Computed values

According to PBEsol, ordered Cd0.2Zn0.8Se (No. 160) has a formation energy per atom of -0.63 eV per atom. At the LAK level, WCu5 (No. 155) (cell parameters taken from WPt5) shows a net magnetization of 0.38 μB per atom. According to r²SCAN, NiGeF6 (R-3) has a K0 of 42 GPa. At the PBEsol level, AlSiCN (P3m1) shows a formation energy per atom of -0.85 eV per atom. At the r²SCAN+SOC level, Nb5Ga (No. 10) shows a calculated bandgap of 0.00 eV. According to PBEsol+DMFT, Ta3WCo2 (No. 42) (+0.75% biaxial strain parallel to (001)) has a calculated bandgap of 0.00 eV. According to optB86b-vdW, ZnIn2GeN4 (Pm) has a cell volume per atom of 13.8 Å^3/atom. At the r²SCAN level, AgSbO2 (C2/c) (remark: doubtful: two programs disagree under PBEsol) shows a cell length b of 7.633 Å. At the r²SCAN level, ordered AlAs0.75Sb0.25 (No. 38) shows a hole effective mass mh* harmonically averaged over directions of 0.252 m₀. According to vdW-DF2, Cd2HgS2Te (No. 44) has a calculated bandgap of 0.00 eV. At the Stillinger-Weber (force field) level, Cd3HgS2Se2 (R3m) shows a cell volume per atom of 26.3 Å^3/atom. At the MACE-MPA-0 (machine-learned potential) level, CrFe4Pd (F-43m) (remark: without LO-TO splitting) shows an ω_max(Γ) of 291 cm^-1. At the PBEsol level, Zr2ZnSi2 (C2/c) shows a cell volume per atom of 16.4 Å^3/atom. At the r²SCAN level, Ru4CN2O (P2/m) shows a cell volume per atom of 10.1 Å^3/atom. At the rev-vdW-DF2 level, 1T-HfS2 (P-3m1) (at 4 GPa) shows a calculated lowest direct bandgap of 1.519 eV. According to MACE-MPA-0 (machine-learned potential), Cs4TlBr5 (I4) has a cell volume per atom of 47.9 Å^3/atom. At the r²SCAN level, CoNi2 (No. 139) (-1% biaxial strain parallel to (001)) (remark: without LO-TO splitting) shows an ω_max(Γ) of 290 cm^-1. At the PET-OMAD-S (machine-learned potential) level, MgCdSSe (No. 160) (-0.75% biaxial strain parallel to (0001)) shows a cell volume per atom of 25.1 Å^3/atom. At the LDA level, Cr4Ir3Rh (No. 139) shows a calculated bandgap of 0.00 eV. At the PBEsol level, Cu2ZnZrSe4 (No. 82) (remark: without LO-TO splitting) shows an ω_max(Γ) of 261 cm^-1. According to r²SCAN, ScAgSSe (R-3m) has a hole effective mass mh* harmonically averaged over directions of 0.896 m₀. At the r²SCAN level, cubic Hf3N4 (ε_[110] = +3%, uniaxial) shows a cell volume per atom of 10.9 Å^3/atom. In the lab, unstrained Hf3N4 (I-43d) shows a volume of 10.75 Å³/atom (diffraction). According to PBEsol, ordered InP0.25As0.75 (No. 6) has a G_Hill of 26.66 GPa, an aggregate Young's modulus Y (VRH) of 69.30 GPa, a ν_VRH of 0.299, a Vickers hardness predicted by an empirical model of 4.026 GPa, a polycrystalline longitudinal elastic wave velocity vl of 4.155 km/s and an aggregate shear-wave velocity VS of 2.223 km/s. At the r²SCAN level, InGa2BP4 (No. 160) shows a formation energy per atom of -0.22 eV per atom. At the B1WC level, MgO (Fm-3m) (+4.5% shear strain between [001] and [110]) shows a calculated bandgap of 6.08 eV. In experiments on unstrained MgO (rock-salt, Fm-3m), the band gap is 7.8 eV (approximate). At the PET-OMat-S (machine-learned potential) level, PtNiCu2 (No. 139) shows a lowest zone-center optical phonon frequency (negative if imaginary) of 130.8 cm^-1. According to PET-OMAD-S+D3(BJ) (machine-learned potential), Ba3Sr3SSe3Te2 (No. 8) has an aggregate shear-wave velocity VS of 2.182 km/s and a Debye temperature from elastic constants of 226.2 K. According to r²SCAN+D3(BJ), InGa3Se4I4 (No. 1) has a cell volume per atom of 32.9 Å^3/atom. At the HSE03 level, CsNbS2 (No. 187) shows a calculated lowest direct bandgap of 1.193 eV. According to LDA, Nb3IrNi2 (No. 123) has a density of states within about 0.4 eV of the Fermi energy of 0.926 states/eV per atom. According to PBEsol, NbTaAl6 (P4/mmm) has a formation energy per atom of -0.38 eV per atom. According to HSE06, Pd2CuSn (I4/mmm) (-4.5% biaxial strain in the (010) plane) (remark: without LO-TO splitting) has an ω_max(Γ) of 213 cm^-1.